Compound & Symmetry & Case & measured & Method & Remark & Highest zone-center phonon frequency [cm-1] \\
\hline
Zn2Pb & Fm-3m & - & - & PET-OMAD-S (machine-learned potential) & without LO-TO splitting & 119 \\
delafossite CuInO2 & R-3m & at 6 GPa & CuInO2 (3-layer polytype, R-3m) at ambient pressure: highest zone-centre phonon = 678 cm⁻¹ (powder, Raman) & DFT-LDA & without LO-TO splitting & 718 \\
NbIr & P4/mmm & - & - & DFT-LDA & without LO-TO splitting & 210 \\
antifluorite Mg2Sn & Fm-3m & - & highest zone-centre phonon = 221 cm⁻¹ (antifluorite, ceramic, 300 K, Raman spectroscopy) & SCAN & without LO-TO splitting & 221 \\
Mg3InC & Pm-3m & - & - & PET-OMat-S (machine-learned potential) & without LO-TO splitting & 486 \\
GaAl2P2Sb & P3m1 & +2% uniaxial strain along [0001] & - & DFT (PBEsol) & without LO-TO splitting & 401 \\
chalcopyrite ZnSnAs2 & - & - & - & DFT (PBEsol) & without LO-TO splitting & 239 \\
LiCaF3 & Pm-3m & - & - & PET-MAD-S 1.6 (machine-learned potential) & without LO-TO splitting & 593 \\
SbAl2P2As & P3m1 & - & - & DFT (PBEsol) & without LO-TO splitting & 451 \\
TaAg3 & Pm-3m & - & - & DFT (PBEsol) & without LO-TO splitting & 140 \\
perovskite KMgF3 & - & - & highest zone-centre phonon = 456.7 cm⁻¹ (single crystal, infrared reflectivity at room temperature) & DFT (PBEsol) & without LO-TO splitting & 471 \\
RuIrAlCu & P3m1 & - & - & DFT (PBEsol) & without LO-TO splitting & 352 \\
NbRuRhAl & P4mm & - & - & DFT (PBEsol) & without LO-TO splitting & 348 \\
rock-salt LaP & Fm-3m & at 6 GPa & - & DFT (PBEsol) & without LO-TO splitting & 197 \\
BeZnS2 & P-4m2 & - & - & MACE-MPA-0 (machine-learned potential) & without LO-TO splitting & 512 \\
TiMoC & P3m1 & - & - & r2SCAN meta-GGA & without LO-TO splitting & 659 \\
TiTaNb2N4 & P4mm & - & - & PET-OMat-S (machine-learned potential) & without LO-TO splitting & 585 \\
WVC2 & P-3m1 & - & - & MACE-MPA-0 (machine-learned potential) & without LO-TO splitting & 633 \\
fluorite-type SrCl2 & Fm-3m & at 1.5 GPa & - & DFT (PBEsol) & without LO-TO splitting & 192 \\
TiMo2 & I4/mmm & - & - & DFT (PBEsol) & without LO-TO splitting & 263 \\
Ni3PdIn2 & P-6m2 & - & - & MACE-MPA-0 (machine-learned potential) & without LO-TO splitting & 243 \\
antifluorite Mg2Pb & - & - & - & PET-OMAD-S (machine-learned potential) & without LO-TO splitting & 199 \\
AlB2-type YB2 & P6/mmm & - & - & PET-OMAD-S (machine-learned potential) & without LO-TO splitting & 619 \\
Si2CSn & Fmm2 & - & - & rev-vdW-DF2 & without LO-TO splitting & 671 \\
NiAg2Al & F-43m & - & - & r2SCAN meta-GGA & without LO-TO splitting & 231 \\
AuCu3-type ScGa3 & - & - & - & DFT (PBEsol) & without LO-TO splitting & 255 \\
HfTiN2 & P-6m2 & - & - & MACE-MPA-0 (machine-learned potential) & without LO-TO splitting & 597 \\
CdCl2 & R-3m & +1.6% uniaxial strain along [11-20] & - & PET-MAD-S 1.6+D3(BJ) (machine-learned potential) & without LO-TO splitting & 234 \\
rock-salt LiCl & - & at 4 GPa & LiCl (Fm-3m): highest zone-centre phonon = 201 cm⁻¹ (film, far-infrared transmission) & DFT (PBEsol) & without LO-TO splitting & 284 \\
InAlSi & F-43m & - & - & DFT (PBEsol) & without LO-TO splitting & 215 \\
beta-KBiS2 & - & - & - & DFT (PBEsol) & without LO-TO splitting & 251 \\
TiRh3 & Pm-3m & - & - & PET-OMat-S (machine-learned potential) & without LO-TO splitting & 212 \\